Calculated properties

compound & space group & system & functional & remark & result & measured \\
\hline
B11 CuTi & - & under 12 GPa & DFT (PBE) & - & calculated bandgap energy 0.00 eV & - \\
Ni$_{3}$CoGeSi$_{3}$ & Pm & under 3 GPa & DFT (PBEsol) & - & density of states within about 0.2 eV of the Fermi energy 0.270 states/eV per atom & - \\
AlPd$_{3}$Zr$_{2}$Cl$_{2}$ & I$\bar{4}$m2 & under 2 GPa & PBE+D3(BJ) & - & density of states within about 0.2 eV of the Fermi energy 0.535 states/eV per atom & - \\
magnesium orthogermanate (Mg$_{2}$GeO$_{4}$) & P$\bar{3}$m1 & - & DFT (r2SCAN) & - & min. optical phonon freq. at Γ (imag. as negative) 128.1 cm^-1 & - \\
indium(III) phosphide (InP) & - & - & GFN1-xTB (tight binding) & - & arithmetic mean of the Voigt and Reuss shear moduli 25.97 GPa; E$_{Hill}$ 69.10 GPa; elastic stiffness constant C$_{11}$ 91.41 GPa; elastic stiffness constant C$_{12}$ 56.31 GPa; elastic stiffness constant C$_{44}$ 33.76 GPa; ν$_{H}$ 0.331 & shear modulus 34.3 GPa (isotropic average of measured elastic constants), Young's modulus 93.8 GPa (zincblende, isotropic polycrystal average), C11 101.1 GPa, C12 56.1 GPa, C44 46 GPa, Poisson's ratio 0.36 \\
CoPt$_{2}$CrO$_{4}$ & C2/m & (001) biaxial strain, ε = +0.75% & DFT (PBEsol) & doubtful & magnetic moment 0.37 μB per atom & - \\
CdSnSSe & R3m & - & DFT (r2SCAN) & - & calculated E$_{g}$ (direct) 0.773 eV & - \\
AlBAs$_{2}$ & - & 2D slab, in the AlBP$_{2}$ lattice & DFT (PBEsol) & - & EA 3.53 eV & - \\
silicon nitride (Si$_{3}$N$_{4}$) & Fd$\bar{3}$m & in the Ge$_{3}$N$_{4}$ lattice & DFT (LDA) & - & calculated bandgap energy 2.50 eV & unstrained Si3N4 (amorphous): band gap 4.8 eV (photoelectron spectroscopy) \\
YHf2Nb & Pmm2 & - & DFT (PBE) & - & cell volume per atom 23.1 Å^3/atom & - \\
tungsten(VI) oxide (WO$_{3}$) & Cmcm & uniaxially strained by +3.6% along [001], zero transverse strain & MACE-MPA-0 (machine-learned potential) & - & elastic strain energy 26.32 meV per atom; stress along the uniaxial loading direction (positive for tension) 15.77 GPa & - \\
Ti$_{3}$HfC$_{4}$ & P$\bar{4}$3m & - & PET-OMAD-S (machine-learned potential) & without LO-TO splitting & ω$_{max}$(Γ) 681 cm^-1 & - \\
Be$_{2}$KBO$_{3}$F$_{2}$ & R32 & geometry optimized from trigonal R32 & PBE+D3 & - & formation energy -2.89 eV per atom & - \\
ScTeCl & - & 2D slab, +2% uniaxial strain along the shortest lattice vector, other dimensions fixed & PET-OMAD-S (machine-learned potential) & - & elastic strain energy 0.802 meV per atom; uniaxial stress as force per unit width (positive for tension) 0.281 N/m & - \\
NiCoAlNb & Pmmm & in the NbRuCoNi lattice & PET-OMat-S (machine-learned potential) & - & min. optical phonon freq. at Γ (imag. as negative) 101.6 cm^-1 & - \\
rubidium trifluoromethoxide (RbCOF$_{3}$) & P2$_{1}$/c & - & hybrid DFT (HSE06) & - & calculated E$_{g}$ (direct) 8.215 eV & - \\
Ga$_{4}$ZnCdO$_{8}$ & F$\bar{4}$3m & +2.4% strain applied along the [110] axis & DFT (PBEsol) & - & m$_{e}$* 0.21 m₀ & - \\
MgLiAs & Pnma & - & HSE06@PBE & - & calculated E$_{g}$ (direct) 1.983 eV & - \\
Zr$_{4}$S$_{7}$Se & R3m & - & DFT (PBE) & - & hole effective mass m$_{h}$* harmonically averaged over directions 0.500 m₀ & - \\
InTlCs$_{2}$F$_{6}$ & Fm$\bar{3}$m & - & PBE0 & - & calculated bandgap energy 5.84 eV & - \\
Ti4HfCN4 & R3m & -1% uniaxial strain along [11-20] & PET-MAD-S 1.6 (machine-learned potential) & - & elastic strain energy 1.231 meV per atom; stress along the uniaxial loading direction (positive for tension) -3.880 GPa & - \\
2H-silver indium oxide & P6$_{3}$/mmc & (0001) biaxial strain, ε = -3% & DFT (PBE) & doubtful: the gap is so narrow that the bands may be inverted & hole effective mass m$_{h}$* harmonically averaged over directions 1.125 m₀ & - \\
Ruddlesden-Popper ZrBa$_{2}$O$_{4}$ & - & - & MACE-MPA-0 (machine-learned potential) & - & formation energy -3.19 eV per atom & - \\
Ge$_{2}$SiN$_{4}$ & R3m & (11$\bar{2}$0) biaxial strain, ε = +4.5% & DFT (PBEsol) & doubtful & hole effective mass m$_{h}$* harmonically averaged over directions 0.954 m₀ & - \\